Computed values

| compound | space group | case | method | remark | volume per atom [Å^3/atom] | experimental value |
|---|---|---|---|---|---|---|
| Zr2Mo2C3N | R-3m | - | SevenNet-l3i5 (machine-learned potential) | - | 11.7 | - |
| inverse perovskite Sr3GeO | Pnma | at 4 GPa | r²SCAN | - | 24.2 | Sr3GeO (Pnma) at ambient pressure: volume 25.73 Å³/atom (diffraction) |
| Hf2Ti4PtSb | Pm | - | r²SCAN | - | 18.0 | - |
| PbCd2SeTe2 | P3m1 | at 0.5 GPa | r²SCAN+SOC | - | 36.0 | - |
| PbHfS3 | Pm-3m | - | HSE06 | - | 24.0 | PbHfS3 (Pnma): volume 23.40 Å³/atom (diffraction) |
| Sc4ZrFe5 | P4/mmm | at 4 GPa | r²SCAN | doubtful: the run may have ended in a false, metastable or unconverged electronic or spin state | 15.6 | - |
| TiMo3S4Se4 | P3m1 | - | GFN1-xTB (tight binding) | doubtful: it relaxed to a cell whose proportions differ from the given one's by over 8% | 18.9 | - |
| Ga2AsSb | R3m | - | r²SCAN | - | 25.8 | - |
| LaZr2Ru2 | I4/mmm | - | PET-OMat-S (machine-learned potential) | - | 22.7 | - |
| C15 YCo2 | - | - | LDA | doubtful | 13.8 | volume 15.65 Å³/atom (diffraction) |
| Ti3Ag2 | I4/mmm | - | optB86b-vdW | - | 16.7 | - |
| LaAuZnSb2 | P3m1 | - | PET-OMat-S (machine-learned potential) | - | 28.5 | - |